First-principles data

crystal & space group & system & theory & remark & result & measured \\
\hline
SbAs7 & Pm & +0.5% biaxial strain in the (100) plane & PBE+D3(BJ) & - & longest Sb bond length in the first coordination shell 2.697 Å; strain perpendicular to the (100) plane -0.460 % & - \\
rocksalt ZnS & - & - & PBE+D3(BJ) & doubtful: it includes the strain energy of another functional's geometry & formation energy per atom -0.63 eV atom⁻¹ & ZnS (F-43m): formation enthalpy = -205.98 kJ/mol (298 K, more stable of two crystalline forms) \\
ordered Sn₀.₁₂₅Si₀.₃₇₅Ge₀.₅ & P3m1, trigonal & under +4.5% shear between [0001] and [11̄00] & DFT (LDA) & - & DOS near E_F (about ±0.2 eV) 0.109 states/eV per atom; strain energy 5.452 meV per atom; τ 1.730 GPa & - \\
In5GaN6 & P3m1 & - & DFT-HSE06 & - & computed bandgap 0.87 eV & - \\
SnO2 & P42/nmc & - & PBEsol+SOC & doubtful & directional harmonic mean hole mass ⟨1/m_h*⟩⁻¹ 1.070 m0 & - \\
GaAlN2 & P3m1 & at 0.5 GPa & DFT-PBE & - & unit-cell parameter a 3.171 Å; c 5.142 Å; ρ 4.626 g cm⁻³; average nearest-neighbour interatomic distance 1.921 Å; average N-site bond length (4 nearest neighbors) 1.938 Å & - \\
Pb₃SiGe₄ & P3m1, trigonal & - & DFT-PBEsol & - & DOS near E_F (about ±0.2 eV) 0.340 states/eV per atom & - \\
AuCu3-type In₃Y & Pm3̄m, cubic & - & DFT-PBE & without LO-TO splitting & highest-frequency Γ mode without LO–TO splitting 155 cm^-1 & - \\
ordered LiTa₀.₅Nb₀.₅O₃ & R3, rhombohedral & +2.4% equibiaxial strain in (0001) & DFT-PBEsol & - & computed bandgap 3.43 eV & - \\
Ta₅Zr₂HfSi₄ & Cmm2, orthorhombic & - & DFT-r2SCAN & - & formation energy per atom -0.66 eV atom⁻¹ & - \\
CoReGe₂ & P2₁, monoclinic & - & PET-OMat-S (machine-learned potential) & - & formation energy per atom 0.00 eV atom⁻¹ & - \\
WO₃ & P4/nmm, tetragonal & - & DFT-r2SCAN & without LO-TO splitting & highest-frequency Γ mode without LO–TO splitting 1056 cm^-1 & - \\
PtS₂ & P3̄m1, trigonal & uniaxially strained by +3% along [11̄00], zero transverse strain & PBE+D3(BJ) & - & average nearest-neighbour interatomic distance 2.399 Å; shortest bond length from Pt to its first coordination sphere 2.399 Å; longest Pt bond length in the first coordination shell 2.422 Å & - \\
h-BN & P6₃/mmc, hexagonal & - & DFT-HSE06 & - & computed min. direct gap 4.819 eV & BN (hexagonal layered, P63/mmc): smallest direct gap = 6.36 eV (film, 300 K, photocurrent excitation spectroscopy) \\
ordered In₀.₇₅Ga₀.₂₅Se₀.₇₅S₀.₂₅ & P3m1, trigonal & - & PBE+D3(BJ) & - & unit-cell parameter a 3.927 Å; c 16.30 Å; ρ 5.210 g cm⁻³; average nearest-neighbour interatomic distance 2.586 Å; shortest bond length from In to its first coordination sphere 2.545 Å; longest In bond length in the first coordination shell 2.786 Å & - \\
Cd4SeTe3 & Cm & -1.2% biaxial strain in the (100) plane & PET-OMat-S (machine-learned potential) & - & cell volume per atom 34.2 Å³ per atom & - \\
ordered ZnHf₀.₅Zr₀.₅O₃ & Fm3̄m, cubic & - & DFT-r2SCAN & - & cell volume per atom 13.4 Å³ per atom & - \\
IrZr₂ & I4/mcm, tetragonal & +0.5% equibiaxial strain in (001) & WC & - & DOS near E_F (about ±0.2 eV) 1.114 states/eV per atom & - \\
InTl₂SbS₄ & P4̄2c, tetragonal & - & PW91 & - & computed bandgap 1.00 eV & - \\
GaInO₃ & R3c, rhombohedral & -0.8% equibiaxial strain in (0001) & DFT-PBEsol & without LO-TO splitting & highest-frequency Γ mode without LO–TO splitting 642 cm^-1 & - \\
ordered In₀.₅Ga₀.₅S & R3m, rhombohedral & - & GW (G0W0 from LDA) & - & computed min. direct gap 1.836 eV & - \\
FeNi & C2/m, monoclinic & - & DFT-PBEsol & - & unit-cell parameter a 9.193 Å; b lattice parameter 2.466 Å; c 4.312 Å; ρ 8.807 g cm⁻³; average nearest-neighbour interatomic distance 2.463 Å; lattice angle β of the conventional cell 117.9 ° & FeNi (tetrataenite, P4/mmm): density = 8.28 g/cm³ \\
gray As & R-3m & +2.4% uniaxial strain along [1-100] & DFT (LDA) & - & strain energy 4.159 meV per atom; uniaxial normal stress (compression negative) 2.647 GPa & - \\
TaBiCa₂O₆ & I4/m, tetragonal & - & DFT (LDA) & - & unit-cell parameter a 5.696 Å; c 8.341 Å; ρ 6.947 g cm⁻³; average nearest-neighbour interatomic distance 2.088 Å; shortest bond length from O to its first coordination sphere 1.948 Å; longest O bond length in the first coordination shell 1.975 Å & - \\
Hf₂ZrBa₃O₉ & P4/mmm, tetragonal & - & DFT-PBEsol & - & effective mass of electrons 0.51 m0 & - \\
ordered MgS₀.₆₂₅Se₀.₃₇₅ & P3m1, trigonal & - & TPSS & doubtful: it includes the strain energy of another functional's geometry & formation energy per atom -1.43 eV atom⁻¹ & - \\
MoWTaP₃ & P6̄m2, hexagonal & - & r2SCAN+SOC & - & DOS near E_F (about ±0.4 eV) 0.389 states/eV per atom & - \\
GaSn2 & P2 & - & DFT-r2SCAN & - & computed bandgap 0.00 eV & - \\
TiMg₂GeO₆ & R3, rhombohedral & uniaxially strained by +1.6% along [0001], zero transverse strain & DFT-PBEsol & - & average nearest-neighbour interatomic distance 1.909 Å; shortest bond length from Ge to its first coordination sphere 1.858 Å; longest Ge bond length in the first coordination shell 2.001 Å & - \\
Ru₂MoHfN₂ & P4mm, tetragonal & - & DFT-PBEsol & - & DOS near E_F (about ±0.2 eV) 0.762 states/eV per atom & - \\
SnZrPbBaO₆ & Pmmm, orthorhombic & - & MACE-MPA-0 (machine-learned potential) & - & cell volume per atom 14.7 Å³ per atom & - \\
TiSnBa₂O₆ & P4/mmm, tetragonal & under +1.5% shear between [100] and [001] & DFT-PBE & - & directional harmonic mean hole mass ⟨1/m_h*⟩⁻¹ 1.110 m0; strain energy 1.009 meV per atom; τ 1.553 GPa & - \\